First-principles data

When Zn2NI in I-42d, No. 122 is calculated with DFT (r2SCAN), the volume is 19.6 Å3/atom.
We ran DFT (r2SCAN) on Nb4TiTe4 in I4/m, No. 87 and found that its volume is 21.9 Å3/atom.
When NbTiNdO6 in P21/c, No. 14 is calculated with DFT (r2SCAN), the volume is 12.3 Å3/atom.
When GaRu3SiP in P212121, No. 19 is calculated with DFT (r2SCAN), the volume is 13.5 Å3/atom.
We ran r2SCAN+U on orthorhombic CoYO3 and found that its volume is 10.2 Å3/atom.
We ran r2SCAN+rVV10 on Zr2CBi2 in P-3m1, No. 164 and found that its volume is 22.6 Å3/atom.
When rocksalt LaSb in Fm-3m, No. 225 is calculated with r2SCAN+rVV10, the volume is 34.8 Å3/atom. When it is measured, the volume is 33.93 Å³/atom (diffraction).
When CuLa2TlSe4 in Cmcm, No. 63 is calculated with r2SCAN+rVV10, the volume is 28.3 Å3/atom.
We ran DFT (r2SCAN) on CaSO4 in I41/a and found that its volume is 11.4 Å3/atom. Measurements on CaSO4 (Cmcm) find a volume of 12.73 Å³/atom (diffraction).
When RbAsS2 in Cc is calculated with DFT (r2SCAN), the volume is 32.3 Å3/atom.
We ran DFT (r2SCAN) on SrTeO3 in P1, No. 1 (spin polarisation off) and found that its volume is 17.4 Å3/atom. Experimentally, SrTeO3 (C2) has a volume of 17.89 Å³/atom (295 K, diffraction).
We ran DFT (PBE) on SrBiI in P4/nmm and found that its volume is 36.5 Å3/atom.
We ran DFT (r2SCAN) on NaVO4H2 in Pc, No. 7 and found that its volume is 10.1 Å3/atom.
We ran DFT (PBEsol) on Ti2Pd3Pt3 in P63/mmc and found that its volume is 14.6 Å3/atom.
We ran DFT (r2SCAN) on YPt2Al2 in I4/mmm and found that its volume is 18.4 Å3/atom.
When InH6P3O6 in R-3, No. 148 is calculated with DFT (r2SCAN), the volume is 11.4 Å3/atom.
We ran DFT (r2SCAN) on Ac2Zr3O9 in Pmma and found that its volume is 15.1 Å3/atom.
We ran DFT (r2SCAN) on AgRhCa2 in Fm-3m, No. 225 and found that its volume is 21.9 Å3/atom.
We ran DFT (r2SCAN) on AlLuC in Cmcm, No. 63 and found that its volume is 16.6 Å3/atom.
When mixed-valence perovskite AuCsI3 is calculated with r2SCAN+rVV10, the volume is 40.5 Å3/atom. As measured, AuCsI3 (I4/mmm) has a volume of 41.49 Å³/atom (297 K, diffraction).
When delta-Ni2Al3 in P-3m1 is calculated with DFT (r2SCAN), the volume is 13.5 Å3/atom.
We ran DFT (r2SCAN) on half-Heusler SnPtTi and found that its volume is 19.8 Å3/atom. Experiment gives it a volume of 19.48 Å³/atom (diffraction).
When BeY2O4 in Pnma, No. 62 is calculated with DFT (r2SCAN), the volume is 13.0 Å3/atom. Experimentally, it has a volume of 12.98 Å³/atom (diffraction).
We ran DFT (PBEsol) on VO2F in Cc, No. 9 and found that its volume is 12.6 Å3/atom.
When ordered Ba0.5Sr0.5MgS2 in Cm, No. 8 is calculated with DFT (r2SCAN), the volume is 25.2 Å3/atom.
When T′-CuSm2O4 is calculated with DFT (r2SCAN), the volume is 13.1 Å3/atom.
When BiLiTe2 in R-3m, No. 166 is calculated with rev-vdW-DF2, the volume is 29.3 Å3/atom.
When AgNaTe6 in Pm-3m, No. 221 is calculated with r2SCAN+rVV10, the volume is 29.1 Å3/atom.
When LuAlCO in R-3m is calculated with DFT (r2SCAN), the volume is 12.7 Å3/atom.
When Pb2TmNa in I4/mmm, No. 139 is calculated with DFT (r2SCAN), the volume is 26.8 Å3/atom.
When WTaAs4 in Cm, No. 8 is calculated with rev-vdW-DF2, the volume is 17.6 Å3/atom.
When SiPCl in Pnnm, No. 58 is calculated with r2SCAN+D4, the volume is 23.0 Å3/atom.